Calculated properties

When Rh2MnGe (Fm-3m) is measured, the saturation moment per atom is 1.155 μB (saturation magnetisation). L21 Rh2MnGe was studied in revPBE (remark: in its own antiferromagnetic order), where its magnetization M equals 0.00 μB per atom. Heusler Ni2VSn (Fm-3m) was studied in r²SCAN+D4 (remark: in its own antiferromagnetic order), where its magnetization M equals 0.00 μB per atom. When BaMn2As2 (I4/mmm) is measured, the ordered moment is 3.88 μB (tetragonal ThCr2Si2-type, for Mn, 10 K, neutron powder diffraction). Within vdW-DF2, BaMn2As2 (I4/mmm) is found to have a Mn spin moment of 3.54 Bohr magnetons. Experimentally, ScPd (Pm-3m) has a formation enthalpy of -179 kJ/mol. ScPd (Pm-3m) was studied in revTPSS, where its E_form equals -0.86 eV/atom. When Rb2In2(Te4O10)(TeO3)2 (P-1) is measured, the volume is 17.27 Å³/atom (298 K, diffraction). Rb2In2(Te4O10)(TeO3)2 (P-1) was studied in HSEsol, where its atomic volume equals 17.3 A^3/atom. La2Zr2O7 pyrochlore was studied in vdW-DF2, where its C33 equals 250 GPa, its C44 equals 81.9 GPa and its C66 equals 81.9 GPa. As measured, YVO4 (I41/amd) has a band gap of 3.78 eV (optical absorption). YVO4 (I41/amd) was studied in r²SCAN+D3, where its computed band gap E_g equals 3.35 eV. face-centered cubic Pt was studied in BEEF-vdW, where its Pt spin moment equals 0.22 Bohr magnetons.